DFT results

DFT-LDA gives K (Im-3m) (+2% biaxial strain in the (001) plane) a cell volume per atom of 59.4 Å3/atom. Experimentally, unstrained K (Im-3m) has a volume of 75.62 Å³/atom (diffraction).